With PBEsol, we obtain for orthorhombic Ta2NbTiN4 in Pmm2 (remark: without LO-TO splitting) a highest zone-center phonon of 637 cm⁻¹.
With PBEsol, we obtain for Ta2MoAu in Fm-3m (remark: without LO-TO splitting) a highest zone-center phonon of 198 cm⁻¹.
With vdW-DF, we obtain for alpha-titanium (-1.2% (10-10) biaxial strain) (remark: without LO-TO splitting) a highest zone-center phonon of 197 cm⁻¹.
Calculations on orthorhombic LaNi4Ge in Cmmm with PET-OMat-S (machine-learned potential) (remark: without LO-TO splitting) yield a highest zone-center phonon of 279 cm⁻¹.
With r2SCAN+rVV10, we obtain for monoclinic GeBrI in C2/m (remark: without LO-TO splitting) a highest zone-center phonon of 187 cm⁻¹.
With EAM (force field), we obtain for rhombohedral Pt3Pd5 in R-3m (remark: without LO-TO splitting) a highest zone-center phonon of 229 cm⁻¹.
With HSE06, we obtain for tetragonal LuTi2Ga4 in I4/mmm (remark: without LO-TO splitting) a highest zone-center phonon of 303 cm⁻¹.
With r²SCAN, we obtain for BaLa in Cmmm (remark: without LO-TO splitting) a highest zone-center phonon of 75 cm⁻¹.
Calculations on Ag3Al5 in Pmm2 with PBEsol (remark: without LO-TO splitting) yield a highest zone-center phonon of 325 cm⁻¹.
With r2SCAN+D3(BJ), we obtain for trigonal TiSn3SSe7 in P3m1 (remark: without LO-TO splitting) a highest zone-center phonon of 328 cm⁻¹.
With PET-OMat-S+D3(BJ) (machine-learned potential), we obtain for GaCl in Cmcm (remark: doubtful: it relaxed to a cell whose proportions differ from the given one's by over 8%; without LO-TO splitting) a highest zone-center phonon of 317 cm⁻¹.
Calculations on tetragonal MnRe3Ga4Si4 in I4mm with GAM (remark: without LO-TO splitting) yield a highest zone-center phonon of 497 cm⁻¹.
Calculations on monoclinic HfZrSe2Te2 in Cm ((100) biaxial strain, ε∥ = +3%, ε⊥ = 0) with r2SCAN+D3(BJ) (remark: without LO-TO splitting) yield a highest zone-center phonon of 214 cm⁻¹.
With rigid-ion Morse (force field), we obtain for orthorhombic MgTiO3 (magnesium metatitanate) in Cmcm (remark: without LO-TO splitting) a highest zone-center phonon of 789 cm⁻¹. When MgTiO3 (R-3) is measured, the highest zone-centre phonon is 714 cm⁻¹ (powder, 293 K, Raman spectroscopy).
Calculations on tetragonal ZrTa3Cr8 in P-4m2 with r²SCAN (remark: without LO-TO splitting) yield a highest zone-center phonon of 402 cm⁻¹.
Calculations on orthorhombic Hg4SSe2Te in Pmm2 (lattice fixed to that of Cd4SSe2Te) with Stillinger-Weber (force field) (remark: without LO-TO splitting) yield a highest zone-center phonon of 335 cm⁻¹.
Calculations on rhombohedral SrAg2Au in R3m with MACE-MPA-0 (machine-learned potential) (remark: without LO-TO splitting) yield a highest zone-center phonon of 140 cm⁻¹.
With PBEsol, we obtain for tetragonal Sr3Al2O6 (tristrontium aluminate) in I4/mmm (-0.8% (001) biaxial strain) (remark: without LO-TO splitting) a highest zone-center phonon of 713 cm⁻¹.
With HSE06, we obtain for Ti4NO in P2/m (remark: without LO-TO splitting) a highest zone-center phonon of 586 cm⁻¹.
With PBEsol, we obtain for tetragonal LiSr2AgO4 in P4/mmm (+1.5% [001] uniaxial strain) (remark: without LO-TO splitting) a highest zone-center phonon of 585 cm⁻¹.
With PBEsol, we obtain for rhombohedral CdAl4As4S in R3m (-1% (10-10) biaxial strain) (remark: without LO-TO splitting) a highest zone-center phonon of 454 cm⁻¹.
With HSE06, we obtain for tetragonal PtIr2Cu in P4/mmm (remark: without LO-TO splitting) a highest zone-center phonon of 238 cm⁻¹.
With PBEsol, we obtain for tetragonal Sc2ZrZn in P4mm (remark: without LO-TO splitting) a highest zone-center phonon of 213 cm⁻¹.
Calculations on cubic Ni3Al (trinickel aluminide) in Fm-3m with PBEsol (remark: without LO-TO splitting) yield a highest zone-center phonon of 333 cm⁻¹.
With PBEsol, we obtain for ZnS in P63mc (at 10 GPa) (remark: without LO-TO splitting) a highest zone-center phonon of 387 cm⁻¹. Experiment gives ZnS (F-43m) at ambient pressure a highest zone-centre phonon of 276.9 cm⁻¹ (inelastic neutron scattering at room temperature).
Calculations on orthorhombic Au2GeSiS4 in Fmm2 with LDA (remark: without LO-TO splitting) yield a highest zone-center phonon of 508 cm⁻¹.
Calculations on rhombohedral SrSiF in R-3m with PBEsol (remark: without LO-TO splitting) yield a highest zone-center phonon of 409 cm⁻¹.
With PBEsol, we obtain for triclinic Ag4Zn2Si2Se3S5 in P1 (+3% [100] uniaxial strain) (remark: without LO-TO splitting) a highest zone-center phonon of 492 cm⁻¹.
Calculations on Cu2Sb-type manganese aluminum germanide in P4/nmm (+2% [001] uniaxial strain) with SevenNet-0 (machine-learned potential) (remark: without LO-TO splitting) yield a highest zone-center phonon of 293 cm⁻¹.
Calculations on orthorhombic WRu in Pmma with PBEsol (remark: without LO-TO splitting) yield a highest zone-center phonon of 215 cm⁻¹.
With PBEsol, we obtain for Mg2C3 in C2/m (+3.6% uniaxial strain along [001], other dimensions held) (remark: without LO-TO splitting) a highest zone-center phonon of 1688 cm⁻¹.
With r²SCAN, we obtain for tetragonal TiSi (titanium monosilicide) in P4/mmm (lattice fixed to that of TiAl) (remark: without LO-TO splitting) a highest zone-center phonon of 279 cm⁻¹.